At the DFT (PBE) level, δ-TiH2 [Fm-3m] shows a formation energy of -0.49 eV/atom. Experiment gives TiH2 (Fm-3m) a formation enthalpy of -144.4 kJ/mol (powder, experimental value quoted from a compilation). According to DFT (PBE), Cr₂TaZr₃ [Fd-3m, cubic] has a formation energy of 0.02 eV/atom.